{"formula": "NbWS2Se2", "sg": "No. 187", "xc": "PBE+D3(BJ)", "lattice constant a [Å]": 3.274, "lattice constant c [Å]": 12.40, "density [g/cm³]": 7.192, "mean distance to the nearest neighbour [Å]": 2.501, "shortest distance from Nb to its first shell of neighbours [Å]": 2.568, "longest distance from Nb to its first shell of neighbours [Å]": 2.568}
{"formula": "HfZr2NbO8", "sg": "No. 82", "xc": "DFT (PBE)", "lattice constant a [Å]": 5.102, "lattice constant c [Å]": 10.49, "density [g/cm³]": 7.080, "mean distance to the nearest neighbour [Å]": 2.032, "shortest distance from Nb to its first shell of neighbours [Å]": 1.975, "longest distance from Nb to its first shell of neighbours [Å]": 1.975}
{"formula": "LiAg3", "sg": "No. 194", "case": "+2% equibiaxial strain in (0001)", "xc": "DFT (PBEsol)", "lattice constant a [Å]": 5.745, "lattice constant c [Å]": 4.584, "density [g/cm³]": 8.378, "mean distance to the nearest neighbour [Å]": 2.820, "shortest distance from Li to its first shell of neighbours [Å]": 2.820, "longest distance from Li to its first shell of neighbours [Å]": 2.873}
{"formula": "Bi2Sb2Se3Te3", "sg": "No. 160", "case": "ε_[1-100] = +1%, uniaxial", "xc": "PBE+D3(BJ)", "lattice constant a [Å]": 4.235, "lattice constant c [Å]": 58.03, "density [g/cm³]": 7.123, "mean distance to the nearest neighbour [Å]": 2.983, "shortest distance from Sb to its first shell of neighbours [Å]": 2.981, "longest distance from Sb to its first shell of neighbours [Å]": 3.026}
{"formula": "ordered In0.75Al0.25P", "sg": "No. 38", "case": "ε_[010] = -1%, uniaxial", "xc": "DFT (PBE)", "lattice constant a [Å]": 4.130, "lattice constant b [Å]": 8.179, "lattice constant c [Å]": 11.75, "density [g/cm³]": 4.146, "mean distance to the nearest neighbour [Å]": 2.475, "shortest distance from Al to its first shell of neighbours [Å]": 2.405}
{"formula": "EuCo4Ni5In2", "sg": "No. 127", "xc": "PBE+U", "lattice constant a [Å]": 8.369, "lattice constant c [Å]": 4.801}
{"formula": "γ-TiCu", "sg": "P4/nmm", "case": "+2.25% biaxial strain in the (001) plane", "xc": "DFT (PBEsol)", "lattice constant a [Å]": 3.151, "lattice constant c [Å]": 5.708, "density [g/cm³]": 6.529, "mean distance to the nearest neighbour [Å]": 2.596, "shortest distance from Ti to its first shell of neighbours [Å]": 2.624, "strain normal to the (001) plane [%]": -2.310, "observed": "unstrained TiCu (γ, tetragonal, P4/nmm): a = 3.108, c = 5.887 Å; unstrained TiCu (amorphous): density = 6.25 g/cm³"}
{"formula": "InGaO3", "sg": "No. 155", "case": "+1% equibiaxial strain in (0001)", "xc": "DFT (PBEsol)", "lattice constant a [Å]": 5.336, "lattice constant c [Å]": 13.79, "density [g/cm³]": 6.814, "mean distance to the nearest neighbour [Å]": 2.040, "shortest distance from O to its first shell of neighbours [Å]": 1.992, "longest distance from O to its first shell of neighbours [Å]": 2.101}
{"formula": "matlockite (PbFCl)", "sg": "P4/nmm", "case": "at 2 GPa", "xc": "DFT (r2SCAN)", "lattice constant a [Å]": 4.071, "lattice constant c [Å]": 7.143, "density [g/cm³]": 7.342, "mean distance to the nearest neighbour [Å]": 2.698, "shortest distance from Pb to its first shell of neighbours [Å]": 2.517, "longest distance from Pb to its first shell of neighbours [Å]": 2.517, "observed": "PbFCl (matlockite, P4/nmm) at ambient pressure: a = 4.106, c = 7.23 Å; PbFCl (P4/nmm) at ambient pressure: density = 7.11 g/cm³ (single crystal)"}
{"formula": "Zn2Cd4SeTe5", "sg": "No. 25", "case": "+0.8% equibiaxial strain in (010)", "xc": "DFT (r2SCAN)", "lattice constant a [Å]": 4.507, "lattice constant b [Å]": 4.444, "lattice constant c [Å]": 19.26, "density [g/cm³]": 5.585, "mean distance to the nearest neighbour [Å]": 2.717, "shortest distance from Cd to its first shell of neighbours [Å]": 2.688}
{"formula": "GeSc2SeTe3", "sg": "No. 44", "case": "-1.5% equibiaxial strain in (100)", "xc": "DFT (PBEsol)", "lattice constant a [Å]": 5.725, "lattice constant b [Å]": 5.646, "lattice constant c [Å]": 11.30, "density [g/cm³]": 5.678, "mean distance to the nearest neighbour [Å]": 2.767, "shortest distance from Sc to its first shell of neighbours [Å]": 2.665}
{"formula": "ordered Hf0.25Zr0.75Se2", "sg": "No. 115", "case": "1 GPa", "xc": "DFT (LDA)", "lattice constant a [Å]": 4.533, "lattice constant c [Å]": 13.08, "density [g/cm³]": 6.697, "mean distance to the nearest neighbour [Å]": 2.641}
{"formula": "WTi3O8", "sg": "No. 10", "xc": "DFT (PBEsol)", "lattice constant a [Å]": 4.677, "lattice constant b [Å]": 2.907, "lattice constant c [Å]": 9.344, "density [g/cm³]": 5.954, "mean distance to the nearest neighbour [Å]": 1.941, "β of the conventional cell [°]": 90.89}
{"formula": "α-trisilicon tetranitride", "case": "ε_[1-100] = +0.5%, uniaxial", "xc": "DFT (PBEsol)", "lattice constant a [Å]": 7.799, "lattice constant c [Å]": 5.629, "density [g/cm³]": 3.152, "mean distance to the nearest neighbour [Å]": 1.733, "shortest distance from N to its first shell of neighbours [Å]": 1.726, "longest distance from N to its first shell of neighbours [Å]": 1.755, "observed": "unstrained Si3N4 (hexagonal, P31c): a = 7.748, c = 5.618 Å (298 K, hexagonal form with the longer c axis); unstrained Si3N4 (α, P31c): density = 3.2 g/cm³ (ceramic, hot pressed)"}
{"formula": "TeMoN3F3", "sg": "No. 8", "xc": "DFT (PBEsol)", "remark": "doubtful", "lattice constant a [Å]": 8.292, "lattice constant b [Å]": 9.805, "lattice constant c [Å]": 4.376, "mean distance from the Te site to its 6 nearest neighbours [Å]": 2.595}
{"formula": "La2ZnTi3O10", "sg": "No. 119", "case": "12 GPa", "xc": "DFT (PBE)", "lattice constant a [Å]": 3.806, "lattice constant c [Å]": 25.66, "density [g/cm³]": 5.777, "mean distance to the nearest neighbour [Å]": 1.955, "shortest distance from La to its first shell of neighbours [Å]": 2.470, "longest distance from La to its first shell of neighbours [Å]": 2.852}
{"formula": "silicon(IV) oxide", "sg": "No. 9", "case": "2 GPa", "xc": "DFT (PBEsol)", "lattice constant a [Å]": 5.008, "lattice constant b [Å]": 8.322, "lattice constant c [Å]": 8.084, "density [g/cm³]": 2.374, "mean distance to the nearest neighbour [Å]": 1.613, "shortest distance from O to its first shell of neighbours [Å]": 1.606, "observed": "SiO2 (Cc): a = 18.54, b = 4.99, c = 23.83 Å (X-ray diffraction, on the paper's own axes); SiO2 (tridymite, Cc) at ambient pressure: density = 2.3 g/cm³"}
{"formula": "cubic cesium tribromogermanate", "sg": "No. 221", "xc": "DFT (r2SCAN)", "lattice constant a [Å]": 5.531, "density [g/cm³]": 4.369, "mean distance to the nearest neighbour [Å]": 2.995}
{"formula": "WCrB8", "sg": "C2/m", "case": "+2.4% biaxial strain in the (010) plane", "xc": "DFT (PBEsol)", "lattice constant a [Å]": 7.619, "lattice constant b [Å]": 2.874, "lattice constant c [Å]": 7.584, "density [g/cm³]": 6.517, "mean distance to the nearest neighbour [Å]": 1.874, "shortest distance from B to its first shell of neighbours [Å]": 1.779}
{"formula": "PtPdGeSi", "sg": "No. 6", "case": "ε_[100] = +1.6%, uniaxial", "xc": "DFT (r2SCAN)", "lattice constant a [Å]": 5.763, "lattice constant b [Å]": 3.571, "lattice constant c [Å]": 6.113, "density [g/cm³]": 10.62, "mean distance to the nearest neighbour [Å]": 2.452, "shortest distance from Ge to its first shell of neighbours [Å]": 2.502}
{"formula": "Pb2BiTaO6", "sg": "No. 25", "case": "1.5 GPa", "xc": "DFT (PBE)", "lattice constant a [Å]": 3.945, "lattice constant b [Å]": 7.993, "lattice constant c [Å]": 5.444, "density [g/cm³]": 8.710, "mean distance to the nearest neighbour [Å]": 2.096}
{"formula": "AuCuSnBi", "sg": "No. 156", "xc": "DFT (PBE)", "lattice constant a [Å]": 4.445, "lattice constant c [Å]": 5.373, "density [g/cm³]": 10.62, "mean distance to the nearest neighbour [Å]": 2.738, "shortest distance from Cu to its first shell of neighbours [Å]": 2.627, "longest distance from Cu to its first shell of neighbours [Å]": 2.853}
{"formula": "manganese bismuthide", "sg": "No. 194", "case": "ferromagnetic", "xc": "DFT (PBE)", "lattice constant a [Å]": 4.312, "lattice constant c [Å]": 5.754, "density [g/cm³]": 9.459, "mean distance to the nearest neighbour [Å]": 2.875, "observed": "MnBi (NiAs type, P63/mmc): a = 4.3, c = 6.1 Å; MnBi (NiAs type, P63/mmc): density = 9040 kg/m³"}
{"formula": "ordered W0.375Mo0.625", "sg": "No. 35", "xc": "DFT (r2SCAN)", "lattice constant a [Å]": 3.160, "lattice constant b [Å]": 4.478, "lattice constant c [Å]": 17.87, "density [g/cm³]": 13.54, "mean distance to the nearest neighbour [Å]": 2.734, "shortest distance from W to its first shell of neighbours [Å]": 2.737}
{"formula": "Zn2BiNbN4", "sg": "No. 6", "case": "+1.5% equibiaxial strain in (010)", "xc": "DFT (PBEsol)", "lattice constant a [Å]": 5.409, "lattice constant b [Å]": 3.155, "lattice constant c [Å]": 6.281, "density [g/cm³]": 7.572, "mean distance to the nearest neighbour [Å]": 2.016, "longest distance from N to its first shell of neighbours [Å]": 2.354}
{"formula": "Hf3ZrO8", "sg": "P-42m", "case": "-1% biaxial strain in the (001) plane", "xc": "DFT (PBEsol)", "lattice constant a [Å]": 4.986, "lattice constant c [Å]": 5.166, "density [g/cm³]": 9.761, "mean distance to the nearest neighbour [Å]": 2.048, "shortest distance from Hf to its first shell of neighbours [Å]": 2.040, "longest distance from Hf to its first shell of neighbours [Å]": 2.050}
{"formula": "Ru2FeSn", "sg": "Fm-3m", "xc": "DFT (PBEsol)", "lattice constant a [Å]": 6.149, "density [g/cm³]": 10.76, "mean distance to the nearest neighbour [Å]": 2.662, "observed": "a = 6.2 Å (Heusler, 298 K)"}
{"formula": "CoPbH3", "sg": "Cmcm", "case": "at 2 GPa", "xc": "rVV10", "lattice constant a [Å]": 3.286, "lattice constant b [Å]": 13.61, "lattice constant c [Å]": 4.988, "density [g/cm³]": 8.016, "mean distance to the nearest neighbour [Å]": 1.497, "shortest distance from Co to its first shell of neighbours [Å]": 1.592}
{"formula": "W3N8", "sg": "No. 65", "case": "-1% equibiaxial strain in (100)", "xc": "DFT (PBE)", "lattice constant a [Å]": 6.703, "lattice constant b [Å]": 10.30, "lattice constant c [Å]": 3.864, "density [g/cm³]": 8.258, "mean distance to the nearest neighbour [Å]": 1.955, "shortest distance from W to its first shell of neighbours [Å]": 1.932}
{"formula": "Hf2SnGeO8", "sg": "No. 65", "case": "-0.75% equibiaxial strain in (010)", "xc": "DFT (r2SCAN)", "lattice constant a [Å]": 6.579, "lattice constant b [Å]": 6.714, "lattice constant c [Å]": 6.199, "density [g/cm³]": 8.203, "mean distance to the nearest neighbour [Å]": 1.960, "shortest distance from Hf to its first shell of neighbours [Å]": 2.040}
{"formula": "RhCoPt2", "sg": "No. 12", "case": "ε_[001] = +2%, uniaxial", "xc": "DFT (PBEsol)", "lattice constant a [Å]": 8.848, "lattice constant b [Å]": 2.678, "lattice constant c [Å]": 4.754, "density [g/cm³]": 16.54, "mean distance to the nearest neighbour [Å]": 2.656, "shortest distance from Pt to its first shell of neighbours [Å]": 2.650}
{"formula": "Nb2S3Se", "sg": "P3m1", "case": "P3m1 order with 20% unlike pairs", "xc": "PBE+D3(BJ)", "lattice constant a [Å]": 3.332, "lattice constant c [Å]": 12.08, "density [g/cm³]": 5.160, "mean distance to the nearest neighbour [Å]": 2.486}